First-principles data

* MgCuNi in P3m1, using the NiCuIn cell parameters: LDA near-Fermi-level density of states (DOS, window half-width ≈ 0.2 eV) 0.606 states/eV per atom
* WP2 in C2/m, +1.2% uniaxial deformation along [001]: r2SCAN cell volume per atom 14.8 A^3/atom; vs measured: unstrained WP2 (C2/m): volume 14.60 Å³/atom (diffraction)
* SnGe7Si4 in Cm: GFN1-xTB (tight binding) (remark: without LO-TO splitting) highest Γ-point phonon frequency 420 cm⁻¹
* 3R-WS2 in R3m, at 1.5 GPa: PBE+D3(BJ) volume change -2.608 %
* ordered Mg0.5Zn0.5O in P3m1: revPBE+D3 cell volume per atom 12.3 A^3/atom
* carobbiite (KF): MS2 calculated lowest direct bandgap 6.554 eV; vs measured: band gap 10.7 eV (rocksalt)
* WZ AlAs, +1.5% equibiaxial strain in (0001): LDA a 4.042 Å, cell parameter along the c axis 6.500 Å, crystallographic density D_x 3.680 g/cm3, average nearest-neighbor distance ⟨d_NN⟩ 2.456 Å, minimum first-shell coordination distance d_min of As 2.456 Å, longest As–X distance (X = first-shell neighbor) 2.465 Å; vs measured: unstrained AlAs (F-43m): density 3.73 g/cm³ (300 K)
* B2 LaMg in Pm-3m: PBE near-Fermi-level density of states (DOS, window half-width ≈ 0.2 eV) 0.983 states/eV per atom, average v_F 3.838 10⁵ m/s
* W5Ge3 in P63/mcm: r2SCAN near-Fermi-level density of states (DOS, window half-width ≈ 0.4 eV) 0.663 states/eV per atom
* MgZnSiO4 in Imma, +1.2% uniaxial strain along [010]: PBE+D3(BJ) calculated bandgap energy 3.18 eV
* InCuAg2Au in R3m: LDA (remark: doubtful) near-Fermi-level density of states (DOS, window half-width ≈ 0.2 eV) 0.266 states/eV per atom
* Al2IrLi in Fm-3m: PBE formation energy per atom -0.73 eV/atom
* CsCl-type RhY, pressure: 4 GPa: PBE (remark: doubtful) near-Fermi-level density of states (DOS, window half-width ≈ 0.2 eV) 0.527 states/eV per atom, average v_F 4.906 10⁵ m/s
* CdSrLi2Sb2 in Pmc21: PET-MAD-S 1.6 (machine-learned potential) formation energy per atom -0.79 eV/atom
* MoWS2Se2 in P-6m2, +0.75% uniaxial deformation along [1-100]: PBE+D3(BJ) (remark: without LO-TO splitting) highest Γ-point phonon frequency 423 cm⁻¹
* ordered InSb0.75P0.25 in P-43m: PBE bulk elastic modulus 41 GPa
* EuPtGe3 in I4mm: PET-OMat-S (machine-learned potential) formation energy per atom -0.66 eV/atom
* SnTiBa2O6 in P4/mmm, +0.8% equibiaxial strain in (100): PET-OMat-S (machine-learned potential) ΔE vs. the undeformed cell 1.543 meV/atom, average in-plane stress (tensile positive) 2.192 GPa
* Sn2PdAg5 in Pm: r2SCAN formation energy per atom -0.07 eV/atom
* MoCrN2 in P-3m1: PBE (remark: doubtful) bulk elastic modulus 347 GPa
* 39R-SiC in R3m: vdW-DF-cx calculated lowest direct bandgap 2.919 eV; vs measured: SiC (3C, F-43m): smallest direct gap 6.0 eV (298 K)
* NiCo2Fe in P4/mmm, using the FePt2Ni cell parameters: PBE net spin moment 1.76 μ_B/atom
* NiCoRu2 in P4/mmm: PBE (remark: doubtful) cell parameter along the c axis 5.493 Å
* AlGa2BN4 in Cm: PBE a 11.08 Å, unit cell dimension b 3.046 Å, cell parameter along the c axis 5.286 Å, crystallographic density D_x 4.872 g/cm3, average nearest-neighbor distance ⟨d_NN⟩ 1.753 Å, interaxial angle β in the conventional cell 117.0 degrees